At the PET-OMAD-S (machine-learned potential) level, FeB2 (space group Pnma) shows an average volume per atom of 7.0 A^3/atom. When FeB2 (P6/mmm) is measured, the volume is 8.12 Å³/atom (diffraction). At the HISS+SOC level, η-AuSn4 (space group Ccce) ((010)-plane biaxial strain: +0.8%) shows an average volume per atom of 25.1 A^3/atom. As measured, unstrained AuSn4 (Aea2) has a volume of 24.84 Å³/atom (diffraction). At the optPBE-vdW level, mercuric telluride (space group P4_2/mnm) ((001)-plane biaxial strain: +1%) shows an average volume per atom of 40.0 A^3/atom. Measurements on unstrained HgTe (F-43m) find a volume of 33.85 Å³/atom (diffraction). According to optB88-vdW, TiPt2Al (space group Fm-3m) has an average volume per atom of 15.6 A^3/atom. According to r2SCAN meta-GGA, Hg4Se3S (space group Amm2) (at 3 GPa) has an average volume per atom of 28.4 A^3/atom. According to MS0, Mo3N2 (space group R-3m) has an average volume per atom of 11.2 A^3/atom. At the PET-MAD-S 1.6 (machine-learned potential) level, RbCdYBr3Cl3 (space group P1) shows an average volume per atom of 35.3 A^3/atom. According to r2SCAN meta-GGA, Li3AgCl4 (space group R3m) ((0001)-plane biaxial strain: -1%) has an average volume per atom of 21.6 A^3/atom. According to MACE-MPA-0 (machine-learned potential), HfZrGa (space group P4/nmm) has an average volume per atom of 20.5 A^3/atom. According to PET-OMAD-S+D3(BJ) (machine-learned potential), mercury(I) iodide (space group I4/mmm) (remark: doubtful: it relaxed to a cell whose proportions differ from the given one's by over 8%) has an average volume per atom of 31.3 A^3/atom. In experiments on it, the volume is 34.92 Å³/atom (150 K, diffraction). According to MACE-MPA-0 (machine-learned potential), Mn4Al3Si (space group P4/mmm) ((001)-plane biaxial strain: +1.5%) has an average volume per atom of 12.7 A^3/atom. At the PET-OMat-S (machine-learned potential) level, Mg2Zn3CdS2Se4 (space group P1) shows an average volume per atom of 24.4 A^3/atom.